When Ba3AlO3NHF (space group Pnma) is calculated with G₀W₀@r²SCAN, before the exciton, the theoretical fundamental gap from G0W0 without electron–hole interaction is 5.62 eV. When CuZrNS (space group No. 166) is calculated with HSE06, the theoretical bandgap energy is 1.44 eV. We ran a learned potential, on a structure that the potential relaxed and DFT didn't on Ba5Ru8O26 (space group No. 12) and found that its volume after relaxation with a machine-learning interatomic potential instead of DFT is 16.29 Å³/atom, its E_f (MLIP energy and geometry, not DFT-relaxed) is -1.515 eV/atom and its MLIP energy above competing phases (MLIP-relaxed structure, no DFT relaxation) is 70 meV per atom. When TeO2 (space group P2/c) is calculated with HSE06, the theoretical bandgap energy is 3.77 eV. In the lab, TeO2 (P43212) shows a band gap of 3.69 eV (powder, 295 K, diffuse reflectance). We ran r²SCAN on Ti3Re2AlB4 (space group No. 194) and found that its magnetic moment per atom is 0.00 Bohr magnetons per atom. When Y16AlSi11 (space group No. 81) is calculated with r²SCAN, the shear elastic modulus is 44 GPa and the Young's modulus of elasticity is 109 GPa. We ran r²SCAN on the (0001) surface of Ba3HgNb2O9 (space group P-3m1) and found that its surface energy σ is 0.91 J m⁻². We ran r²SCAN on silver at an interstitial site (Ag_i) in Lu7InCr12O48 (space group No. 5) (remark: may include the filling of a band) and found that its binding energy of a single interstitial Ag atom is 0.11 eV. When C4H2BN (space group No. 160) is calculated with the Wannier-Mott model (on r²SCAN's masses and permittivity) (remark: by the Wannier-Mott model), the theoretical exciton binding energy included in the optical gap is 0.20 eV. We ran r²SCAN on RbNb2O4 (space group No. 38) and found that its shear elastic modulus is 94 GPa and its Young's modulus of elasticity is 235 GPa. When ThNiCu2 (space group R-3m) is calculated with r²SCAN, the magnetic moment per atom is 0.00 Bohr magnetons per atom. We ran r²SCAN on Fe4BeAs2 (space group No. 140) and found that its maximum local magnetic moment is 2.56 μ_B, its μ_0M_s is 1.27 T, its magnitude of the spin polarization at the Fermi level is 48 % and its lowest energy among non-FM spin configurations, referenced to FM is 24 meV per magnetic atom. We ran r²SCAN on AgF2 (argentic fluoride) (space group No. 36) and found that its density is 5.32 g cm⁻³, its energy above the lowest-energy combination of other phases is 111 meV per atom and its cohesive energy is 2.76 eV/atom. When AgF2 (orthorhombic, Pbca) is measured, the density is 5.942 g/cm³. When the (11-22) face of Ta10Ge6Si (space group No. 162) is calculated with r²SCAN, the work function is 4.35 eV. When the (110) face of Mo2Ni21B6 (space group No. 225) is calculated with r²SCAN, the surface energy σ is 2.67 J m⁻². We ran r²SCAN+rVV10 on PdSnS (space group No. 29) and found that its magnetic moment per atom is 0.00 Bohr magnetons per atom.